We ran PET-OMAD-S (machine-learned potential) on In3AlAs2Sb2 (Cmm2) and found that its formation energy from the elements is -0.15 eV/atom. We ran hybrid DFT (HSE06) on orthorhombic BaMgSr (Imma, #74) (on the lattice of BaCaMg) and found that its N(E) within ~0.2 eV of E_F is 1.126 states/eV per atom. When trigonal LiBiF6 (lithium hexafluorobismuthate) (P312, #149) is calculated with DFT (r2SCAN), the atomic volume is 12.9 Å³ per atom. Experimentally, LiBiF6 (R-3) has a volume of 13.55 Å³/atom (diffraction). When orthorhombic Pt2TaZn (Pmm2, #25) is calculated with PET-OMAD-S (machine-learned potential), the Voigt–Reuss–Hill shear modulus is 72.05 GPa, the E_Hill is 194.4 GPa, the Poisson's ratio from the Hill-averaged bulk and shear moduli is 0.349, the longitudinal sound velocity v_l (polycrystalline) is 4.234 km/s, the polycrystalline transverse sound velocity is 2.038 km/s and the Debye temperature from elastic constants is 275.2 K.